First-principles data

## Ca<sub>3</sub>Se<sub>2</sub>S (space group P-3m1)
r2SCAN+rVV10 results
mean on site force constant (Ca): 85 N/m
mean on site force constant (Se): 92 N/m
mean on site force constant (S): 86 N/m

## KTbGeS<sub>4</sub> (space group P2<sub>1</sub>)
r2SCAN+rVV10 and r2SCAN results
electron Frohlich coupling: 3.08
electron polaron binding: 92 meV
hole Frohlich coupling: 2.71
hole polaron binding: 82 meV
mean longitudinal polar phonon: 29 meV

## Cu<sub>2</sub>MgSiTeSe<sub>3</sub> (space group Cm)
r²SCAN results
elastic constant (C44): 34.5 GPa
elastic constant (C55): 34.5 GPa
elastic constant (C66): 15.9 GPa
elastic constant (C15): 1.3 GPa
elastic constant (C25): -0.4 GPa
elastic constant (C35): 1.2 GPa

## CdGeAsP (space group I2<sub>1</sub>2<sub>1</sub>2<sub>1</sub>)
r²SCAN results
electron Frohlich coupling: 0.068
electron polaron binding: 2.2 meV
electron polaron mass: 0.059 m_e
hole Frohlich coupling: 0.132
hole polaron binding: 4.2 meV
mean longitudinal polar phonon: 32 meV

## TiBe<sub>12</sub> (space group I4/mmm)
r²SCAN results
mean on site force constant (Ti): 207 N/m
mean on site force constant (Be): 153 N/m

## Y<sub>3</sub>NbO<sub>7</sub> (space group P-1)
r²SCAN results
remark: has imaginary modes
most imaginary phonon frequency: -24 cm-1
highest phonon frequency: 868 cm-1

## LiFeGe<sub>2</sub>O<sub>6</sub> (space group C2/c)
r2SCAN+U and HSE06 results
highest polar longitudinal frequency: 909 cm-1

## BiB3O6 (space group Pca21)
r²SCAN results
strongest Raman line: 100 cm-1
strongest Raman line percent of area: 23
strongest Raman line efficiency: 140 ×10⁻⁹ per cm per sr
total Raman efficiency: 610 ×10⁻⁹ per cm per sr
mean electronic permittivity: 4.15
experiment: BiB3O6 (monoclinic, C2): electronic permittivity = 3.3 (single crystal, along c, 300 K, polarized IR reflectivity)